Computed values

LDA predicts that Se substituting for P in Al4PAsSb2 in Pmm2 (1 in 4) has a calculated widest DOS gap near the Fermi level EF of 0.566 eV and a calculated energy gap between occupied and unoccupied states of 0.000 eV.
HSE gives a neutral S-on-Te antisite defect (next to 1 Mg and 3 Zn) in MgZn3STe3 in Amm2 (periodic cell with 32 atoms) a calculated widest DOS gap near the Fermi level EF of 1.406 eV and a calculated energy gap between occupied and unoccupied states of 1.406 eV.
HSE gives a Li-on-Pt substitution in LT-TiPtGe (1-in-8 replacement) a calculated widest DOS gap near the Fermi level EF of 0.853 eV, a calculated energy gap between occupied and unoccupied states of 0.000 eV, a M_tot per cell of 0.996 Bohr magnetons and a largest on-site spin moment of 0.119 Bohr magnetons.
HSE gives the neutral K vacancy in KTe3O6F in R-3 (periodic cell with 44 atoms) (remark: doubtful: the run may have ended in a false, metastable or unconverged electronic or spin state) a calculated widest DOS gap near the Fermi level EF of 4.355 eV, a calculated energy gap between occupied and unoccupied states of 0.000 eV, a M_tot per cell of 0.000 Bohr magnetons and a largest on-site spin moment of 0.000 Bohr magnetons.
PBE0 predicts that an I-on-Br substitution (4-fold site) in CsBr3 in Pnma (1-in-24 replacement) has a calculated widest DOS gap near the Fermi level EF of 4.116 eV and a calculated energy gap between occupied and unoccupied states of 4.116 eV.
r2SCAN+rVV10 predicts that a Cr-on-Zn substitution in ZnTe (1-in-16 replacement) has a calculated widest DOS gap near the Fermi level EF of 1.249 eV and a calculated energy gap between occupied and unoccupied states of 0.000 eV. In experiments on undoped ZnTe (F-43m), the band gap is 2.26 eV (bulk).
HSE gives Cd2Hg2STe3 in Pmm2 a calculated widest DOS gap near the Fermi level EF of 0.668 eV and a calculated energy gap between occupied and unoccupied states of 0.668 eV.
HSE predicts that a Ti-on-Sc substitution (site 2 of 3) in Sc3InN4 in Pmmn (1-in-12 replacement) (remark: doubtful: a missing or small moment may come from starting with too little spin, or none) has a calculated widest DOS gap near the Fermi level EF of 1.271 eV and a calculated energy gap between occupied and unoccupied states of 0.000 eV.
HSE predicts that a neutral Li interstitial in Ge2Si in P21 (24-atom cell) has a calculated widest DOS gap near the Fermi level EF of 0.258 eV and a calculated energy gap between occupied and unoccupied states of 0.000 eV.
r2SCAN+D3(BJ) gives neutral interstitial H in K2RuO2F4 in C2/m (periodic cell with 36 atoms) a calculated widest DOS gap near the Fermi level EF of 0.728 eV and a calculated energy gap between occupied and unoccupied states of 0.728 eV.
HSE06+D3(BJ) predicts that an As-on-Se substitution in Hf2PtS5Se in P3m1 (1-in-4 replacement) has a calculated widest DOS gap near the Fermi level EF of 0.500 eV and a calculated energy gap between occupied and unoccupied states of 0.000 eV.
GGA-PBEsol gives Li4CuBr5 in R3m a calculated widest DOS gap near the Fermi level EF of 1.588 eV and a calculated energy gap between occupied and unoccupied states of 1.588 eV.
HSE predicts that C substituting for Ge (site 1 of 2) in Ge3Si13 in P1 (1 in 6) has a calculated widest DOS gap near the Fermi level EF of 1.019 eV and a calculated energy gap between occupied and unoccupied states of 1.019 eV.
N12-SX gives a neutral Hg vacancy (site 3 of 3) in CdHg5S6 in P1 (24-atom cell) a calculated widest DOS gap near the Fermi level EF of 1.692 eV, a calculated energy gap between occupied and unoccupied states of 0.411 eV, a M_tot per cell of 0.000 Bohr magnetons and a largest on-site spin moment of 0.002 Bohr magnetons.
r2SCANh gives a K-on-Ca substitution in CaF2 in Fm-3m (25% K doping) a calculated widest DOS gap near the Fermi level EF of 7.987 eV, a M_tot per cell of 1 Bohr magnetons and a largest on-site spin moment of 0.130 Bohr magnetons. Experiment gives undoped CaF2 (Fm-3m) a band gap of 11.6 eV.
WC predicts that a neutral native Ca interstitial in Na3Ca2BiO6 in Fddd (periodic cell with 24 atoms) has a calculated widest DOS gap near the Fermi level EF of 2.797 eV and a calculated energy gap between occupied and unoccupied states of 0.339 eV.
HSE predicts that the neutral C vacancy (site 4 of 6) in TiSi2C3 in Cm (periodic cell with 48 atoms) has a calculated widest DOS gap near the Fermi level EF of 1.037 eV, a calculated energy gap between occupied and unoccupied states of 1.037 eV, a M_tot per cell of 2 Bohr magnetons and a largest on-site spin moment of 0.449 Bohr magnetons.
HSE gives a Sc-on-Sr substitution (6-fold site) in Sr2Ta2O7 in Cmcm (12.5% Sc doping) a calculated widest DOS gap near the Fermi level EF of 4.282 eV and a calculated energy gap between occupied and unoccupied states of 0.000 eV. Experimentally, undoped Sr2Ta2O7 (Cmcm) has a band gap of 4.5 eV.
HSE predicts that a neutral F vacancy in Tl2TiFCl4 in P4/mmm (32-atom cell) (remark: doubtful) has a calculated widest DOS gap near the Fermi level EF of 2.188 eV.
HSE predicts that a S-on-I substitution in Na4BrI3 in Pm-3m (1-in-12 replacement) has a calculated widest DOS gap near the Fermi level EF of 2.908 eV, a calculated energy gap between occupied and unoccupied states of 1.790 eV, a M_tot per cell of 1 Bohr magnetons and a largest on-site spin moment of 0.497 Bohr magnetons.
r2SCANh predicts that Bi substituting for Sb in Ga4GeSb2Se in I-42m (1 in 10) has a calculated widest DOS gap near the Fermi level EF of 0.746 eV and a calculated energy gap between occupied and unoccupied states of 0.746 eV.
vdW-DF-cx gives a Pb-on-Sn substitution in a sheet of SnPt2Se6 (1-in-4 replacement) a calculated widest DOS gap near the Fermi level EF of 1.330 eV and a calculated energy gap between occupied and unoccupied states of 1.330 eV.
HSE gives the neutral O vacancy (site 3 of 3) in Sr2AlBiO6 in P2_1/c (periodic cell with 40 atoms) a calculated widest DOS gap near the Fermi level EF of 2.165 eV and a calculated energy gap between occupied and unoccupied states of 2.165 eV.
WC predicts that an As-on-Se substitution (site 2 of 3) in Cs2P2MnSe6 in P2_1/c (8.33% As doping) has a calculated widest DOS gap near the Fermi level EF of 0.595 eV and a calculated energy gap between occupied and unoccupied states of 0.595 eV. When undoped Cs2P2MnSe6 (P21/c) is measured, the band gap is 2.19 eV (powder, 295 K, diffuse reflectance).
r2SCAN+D3(BJ) predicts that an Ag-on-Pd substitution in PdSnS4 in P2/m (25% Ag doping) has a calculated widest DOS gap near the Fermi level EF of 0.242 eV and a calculated energy gap between occupied and unoccupied states of 0.000 eV.
DD-r2SCANH predicts that a Pt-on-Ga substitution in wolframite-type GaTaO4 (12.5% Pt doping) has a calculated widest DOS gap near the Fermi level EF of 2.582 eV, a calculated energy gap between occupied and unoccupied states of 2.582 eV, a M_tot per cell of 1 Bohr magnetons and a largest on-site spin moment of 0.597 Bohr magnetons. In experiments on undoped GaTaO4 (P2/c), the band gap is 4.61 eV (powder, diffuse reflectance).
HSE03 gives CaZn3F8 in Cm a calculated widest DOS gap near the Fermi level EF of 6.063 eV and a calculated energy gap between occupied and unoccupied states of 6.063 eV.
GGA-PBEsol gives the neutral vanadium vacancy in InVO4 in Pnc2 (periodic cell with 24 atoms) a calculated widest DOS gap near the Fermi level EF of 1.571 eV and a calculated energy gap between occupied and unoccupied states of 0.065 eV.
HSE06+D3(BJ) predicts that a Se-on-S substitution in SO3 in P2_1/c (1-in-8 replacement) has a calculated widest DOS gap near the Fermi level EF of 5.540 eV and a calculated energy gap between occupied and unoccupied states of 5.540 eV.
HSE gives the neutral As vacancy (site 1 of 3) in In5AlAs6 in P31m (periodic cell with 36 atoms) a calculated widest DOS gap near the Fermi level EF of 0.610 eV and a calculated energy gap between occupied and unoccupied states of 0.000 eV.
HSE predicts that W substituting for V in K3VO8 in I-42m (1 in 4) (remark: doubtful) has a calculated widest DOS gap near the Fermi level EF of 1.265 eV.
MS-PBEl predicts that a Sb-on-Se substitution (5-fold site) in La4MnOSe6 in P6_3mc (1-in-12 replacement) has a calculated widest DOS gap near the Fermi level EF of 0.482 eV and a calculated energy gap between occupied and unoccupied states of 0.033 eV.